Ag3In (space group P6_3/mmc, #194), with the lattice vectors of Pd3In
functional: r2SCAN
mean density of states in a window of roughly ±0.2 eV centred on E_F: 0.259 states/eV per atom

Nb2Ta2GeSi (space group P4mm, #99)
functional: HSE06
mean density of states in a window of roughly ±0.2 eV centred on E_F: 0.381 states/eV per atom

MoAs2 (molybdenum diarsenide) (space group C2/m, #12), at a pressure of 10 GPa
functional: optPBE-vdW
mean density of states in a window of roughly ±0.2 eV centred on E_F: 0.346 states/eV per atom

Ta2MoIr (space group Fm-3m, #225), with the lattice vectors of Ta2NbIr
functional: r2SCAN
mean density of states in a window of roughly ±0.2 eV centred on E_F: 0.694 states/eV per atom
average v_F: 4.201 10⁵ m/s

B19 TiAu
functional: HSE06
mean density of states in a window of roughly ±0.2 eV centred on E_F: 0.509 states/eV per atom
spin polarization ratio near the Fermi energy: -18.80 %
maximum site-projected spin moment: 1.112 μ_B
experiment: ordered moment = 0.15 μB (for Ti, at 2 K, by neutron diffraction, on a polycrystal)

Pt3Al (space group Pm-3m), -3.6% biaxial strain in the (001) plane, other dimensions held
functional: MS2
mean density of states in a window of roughly ±0.2 eV centred on E_F: 0.577 states/eV per atom
average v_F: 4.051 10⁵ m/s

CaScP (space group P4/nmm)
functional: PBEsol
mean density of states in a window of roughly ±0.2 eV centred on E_F: 1.020 states/eV per atom
G_H: 43.21 GPa
aggregate Young's modulus Y (VRH): 105.5 GPa
elastic tensor component C11: 118.2 GPa
elastic tensor component C12: 30.80 GPa
elastic tensor component C13: 39.42 GPa

BaAg2Sn3 (space group P6/mmm, #191)
functional: r2SCAN
mean density of states in a window of roughly ±0.2 eV centred on E_F: 0.413 states/eV per atom
G_H: 12.90 GPa
aggregate Young's modulus Y (VRH): 35.77 GPa
elastic tensor component C11: 63.43 GPa
elastic tensor component C12: 42.91 GPa
elastic tensor component C13: 40.54 GPa

NbZrN (space group P4/nmm, #129), with the lattice vectors of NbMoN
functional: r2SCAN+SOC
mean density of states in a window of roughly ±0.2 eV centred on E_F: 0.662 states/eV per atom

HfZrSe2Te2 (space group Cm), -3% biaxial strain in the (100) plane
functional: optB86b-vdW
mean density of states in a window of roughly ±0.2 eV centred on E_F: 0.244 states/eV per atom

Ga3AlP2Sb2 (space group P3m1, #156)
functional: WC
mean density of states in a window of roughly ±0.2 eV centred on E_F: 0.036 states/eV per atom

V2Te (space group P4/nmm, #129)
functional: LDA
mean density of states in a window of roughly ±0.2 eV centred on E_F: 0.912 states/eV per atom

MoPt5 (space group P-62m, #189)
functional: AM05
mean density of states in a window of roughly ±0.2 eV centred on E_F: 1.204 states/eV per atom

CaCu4In (space group F-43m)
functional: r2SCAN
mean density of states in a window of roughly ±0.2 eV centred on E_F: 0.453 states/eV per atom
Drude ħω_p (rms average over x, y and z): 5.133 eV
directionally averaged resistivity–mean free path product: 11.62 10⁻¹⁶ Ω m²

NiAs-type AuSn
functional: PBEsol+SOC
mean density of states in a window of roughly ±0.2 eV centred on E_F: 0.342 states/eV per atom
average v_F: 11.05 10⁵ m/s

La2Al3C (space group Imm2, #44)
functional: PBEsol
mean density of states in a window of roughly ±0.2 eV centred on E_F: 0.537 states/eV per atom

HfTi2 (space group P-62m, #189), with the lattice vectors of HfZr2
functional: HSE06
mean density of states in a window of roughly ±0.2 eV centred on E_F: 0.692 states/eV per atom

Sr2Li2CoO2S2 (space group I4/mmm, #139)
functional: r2SCAN+SOC
mean density of states in a window of roughly ±0.2 eV centred on E_F: 0.310 states/eV per atom
maximum site-projected spin moment: 2.043 μ_B
magnitude of the largest atomic orbital magnetic moment: 0.092 μ_B

Fe2CoPd3 (space group P2/m)
functional: LDA
mean density of states in a window of roughly ±0.2 eV centred on E_F: 0.885 states/eV per atom
spin polarization ratio near the Fermi energy: -66.29 %
maximum site-projected spin moment: 2.860 μ_B

SbO2At (space group Cmcm, #63)
functional: r2SCAN+D3(BJ)
remark: doubtful
mean density of states in a window of roughly ±0.2 eV centred on E_F: 0.308 states/eV per atom

Hf6NiAl2 (space group P-62m, #189)
functional: BEEF-vdW
mean density of states in a window of roughly ±0.2 eV centred on E_F: 0.968 states/eV per atom

PtPd2Cd (space group P4/mmm, #123), with the lattice vectors of PtPd2In
functional: WC
mean density of states in a window of roughly ±0.2 eV centred on E_F: 0.916 states/eV per atom
average v_F: 3.452 10⁵ m/s

HfGaZn (space group Imma, #74)
functional: WC
mean density of states in a window of roughly ±0.2 eV centred on E_F: 0.568 states/eV per atom

MgPt2Al (space group P4/mmm, #123)
functional: HISS
mean density of states in a window of roughly ±0.2 eV centred on E_F: 0.198 states/eV per atom
average v_F: 9.973 10⁵ m/s
G_H: 81.52 GPa
aggregate Young's modulus Y (VRH): 209.6 GPa
elastic tensor component C11: 296.5 GPa
elastic tensor component C12: 75.33 GPa